First-principles data

Formula; Space group; Theory; Volume [Å³ per atom]; measured
Rh2GaSn; P4/mmm; r²SCAN; 15.3; -
Na2Mg(SO4)2·16H2O; P-1; r2SCAN+rVV10; 8.9; volume = 9.23 Å³/atom (298 K, diffraction)
RbPb2LaCl8; Pmmm; r2SCAN+rVV10; 29.1; -
Ca2GaRhO6; P21/c; r²SCAN; 11.1; -
Cs2SnAs2S6; P-3m1; r2SCAN+rVV10; 28.2; -
TiFePt2; I4/mmm; r²SCAN; 14.4; -
CsCrP2OS6; C2; r2SCAN+rVV10; 24.9; -
SrPd2Al; Pmmn; r²SCAN; 22.1; -
ScIrSb; Pnma; r²SCAN; 19.4; -
CuMn2Te4; Fd-3m; r2SCAN+rVV10; 25.3; -
Ba3Pd6In5; Immm; r²SCAN; 24.0; -
AcFePH; P4/nmm; r²SCAN; 17.4; -
K3PrBi2Se6; C2/m; r2SCAN+rVV10; 30.3; -
Sc5AuZn4; P4/mmm; r²SCAN; 18.6; -
Nb3V5; Cmmm; r²SCAN; 15.2; -
AgIrS2; P2/c; r²SCAN; 19.0; -